Calculated properties

At the PET-OMAD-S+D3(BJ) (machine-learned potential) level, SnKSb (P6_3mc) shows a lowest zone-centre optic mode frequency (negative when imaginary) of 38.01 cm^-1, an isotropic average of the lattice thermal conductivity tensor at 300 K of 1.581 W/mK, a lattice contribution to the thermal conductivity normal to the c axis at 300 K of 1.606 W/mK, a κL along the c axis at 300 K of 1.532 W/mK and a directionally averaged lattice thermal conductivity at 300 K without isotope scattering of 1.591 W/mK.
According to DFT-LDA, Al4SbAs3 (P-43m) has a bulk modulus B0 of 70 GPa.
At the DFT (PBEsol) level, tetragonal calcium carbide shows a stiffness matrix element C11 of 104.3 GPa, a stiffness matrix element C12 of 31.93 GPa, a stiffness matrix element C13 of 16.97 GPa, a stiffness matrix element C33 of 249.9 GPa and a stiffness matrix element C44 of -2.11 GPa.
According to DFT (PBEsol), B2NP (P3m1) has a stiffness matrix element C44 of 166.8 GPa, an isotropic Poisson ratio (VRH) of 0.165, a Vickers hardness HV from an empirical formula of 28.81 GPa, a longitudinal wave velocity of the polycrystalline aggregate of 12.23 km/s, a S-wave velocity of the polycrystalline material of 7.744 km/s and a Debye temperature from elastic wave velocities of 1234 K.
At the HSE06@PBE level, perovskite potassium tantalate (+2% biaxial strain in the (001) plane, other dimensions held) shows a computed bandgap of 3.80 eV. In experiments on KTaO3 (Pm-3m), the band gap is 3.5 eV (n-type).
At the DFT (PBEsol) level, half-Heusler PdTiGe (at 10 GPa) (remark: without LO-TO splitting) shows a highest Γ-point phonon frequency of 279 cm^-1.
At the r2SCAN meta-GGA level, Mo (molybdenum) (+2.25% shear strain between [110] and [001]) shows an electrical resistivity at 300 K of 5.4 μΩ·cm. As measured, unstrained Mo (Im-3m) has a resistivity of 5.2 μΩ cm (bulk).
At the DFT (PBEsol) level, AlB2-type scandium diboride (-0.8% biaxial strain in the (10-10) plane) shows an electrical resistivity at 300 K of 7.5 μΩ·cm. Experiment gives unstrained ScB2 (P6/mmm) a resistivity of 15 μΩ cm (295 K).
According to DFT (PBE), cubic perovskite rubidium zinc fluoride (Pm-3m) has a volume per atom of 14.6 Å³/atom. Experiment gives RbZnF3 (P63/mmc) a volume of 14.50 Å³/atom (diffraction).
According to DFT (PBEsol), marcasite iron ditelluride has a lattice constant a of 5.194 Å, a unit cell dimension b of 6.188 Å, a unit-cell parameter c of 3.851 Å, a density ρ of 8.345 g/cm^3 and an avg. NN distance rNN of 2.525 Å. As measured, it has a = 5.29, b = 6.27, c = 3.86 Å (on the paper's own axes) and a density of 8.092 g/cm³ (frohbergite, 298 K, X-ray cell volume).
At the Stillinger-Weber (force field) level, ordered ZnS0.5Se0.5 (P3m1) shows a volume per atom of 21.4 Å³/atom.
According to DFT (PBEsol), Na (Im-3m) (+3.38% shear strain between [110] and [001]) (remark: doubtful) has an avg. NN distance rNN of 3.556 Å, a shortest Na–neighbor distance in the first coordination shell of 3.556 Å and a longest Na–X distance (X = first-shell neighbor) of 3.671 Å.